Calculated properties

* bare Cu(111) surface, reaction C6H13S* + H2 → HexSH + H* at a full inhibitor layer of hexanethiol (bound by HexSH → C6H13S* + ½ H2; 6.1 per nm²), 1.48 nm² cell, gas at 10 Pa: transition-state theory on r2SCAN+rVV10 (remark: this method missed its lab check on layers' densities and losses; a higher saddle may lie on the way) log10 of the net rate per site in s⁻¹, ignoring competing reactions (150 °C) -12.8, log10 of the net rate per site in s⁻¹, ignoring competing reactions (250 °C) -8.8, log10 of the net rate per site in s⁻¹, ignoring competing reactions (350 °C) -6.6, log10 of the net rate per site in s⁻¹, ignoring competing reactions (450 °C) -5.2
* (101) surface of α-cristobalite SiO2 with a surface NH2 density of 4.9 nm⁻², reaction N-H* + Hf(NEtMe)4 → N-Hf(NEtMe)3* + HNEtMe (first ligand exchange), 1.63 nm² cell: ωB97M-V//r2SCAN+rVV10 (remark: r2SCAN+rVV10 missed its lab check on barriers; the surface is metastable, as it has a lower form) activation barrier (from the adsorbed state) 0.66 eV, transition-state energy (relative to the separated reactants) -0.36 eV, reverse barrier (from the adsorbed products) 0.74 eV, overall barrier (largest rise from any state to a later one, desorption included) 0.66 eV
* reaction Ir(MeCp)(chd)* + O* → Ir(chd)* + cyclo[C(CH3)(O)CHCHCHCH]* on Ir(111), chd: 1,3-cyclohexadiene: harmonic transition-state theory on rev-vdW-DF2 (remark: this method missed its lab check on barriers; the path may rise further; only an estimate, as no saddle converged) log10 of the forward rate constant in s⁻¹ (200 °C, per site at unit coverages) 6.5, log10 of the forward rate constant in s⁻¹ (300 °C, per site at unit coverages) 7.6, log10 of the forward rate constant in s⁻¹ (400 °C, per site at unit coverages) 8.4, log10 of the backward rate constant in s⁻¹ (300 °C, per site at unit coverages) -13.9
* amorphous form of Ga2O3, O atom (bonded to 2 Ga; 3.07 Å from the defect) at an O vacancy holding one H (charge +1; as H on metal; the missing O was bonded to 4 Ga; nearest metals Ga at 1.8 Å, Ga at 2.1 Å, Ga at 2.2 Å, Ga at 2.3 Å and Ga at 3.4 Å): r²SCAN (remark: such values missed their lab check; a learned potential made the glass) quadrupole coupling C_Q of ¹⁷O 4.76 MHz, field-gradient asymmetry η 0.89
* [Ni(C8H4O4)(H2O)5] in water, octahedral, triplet, ligand bound by 1 carboxyl O; ligand, in any protonation state: phthalate: B3LYP-D4/C-PCM with 12 explicit outer waters mean bond length from Ni to the ligand's carboxyl O 2.068 Å, mean bond length from Ni to water 2.095 Å, number of hydrogen bonds donated to the outer waters 6, number of hydrogen bonds accepted from the outer waters 7
* polar o-ZrO2 with 12.5% of the cations replaced by Cr and 3.12% of the O sites left vacant as compensation, stress-free, one quasi-random Zr28Cr4O62 cell, single domain, axis 1 the long one and 3 along the polarization as counted from fluorite: r2SCAN+rVV10 (remark: not checked against measurements) elastic constant C44 73 GPa, elastic constant C55 67 GPa, elastic constant C66 95 GPa
* sinoite (disilicon dinitride oxide), Sn substituting for Si (SnSi), in its lowest form at each charge: r²SCAN (remark: not checked against measurements) lowest principal value of the elastic dipole (positive if it expands the crystal) (charge 0) 6.8 eV, middle principal value of the elastic dipole (positive if it expands the crystal) (charge 0) 9.9 eV, highest principal value of the elastic dipole (positive if it expands the crystal) (charge 0) 12.5 eV
* molybdenum diphosphide (MoP2) (Cmc2_1, no. 36), axes a < c < b: r²SCAN lattice constant a 3.162 Å, lattice constant b 11.199 Å, lattice constant c 5.000 Å [experiment: a = 3.13, b = 11.12 Å (single crystal, single-crystal X-ray diffraction, on the paper's own axes)]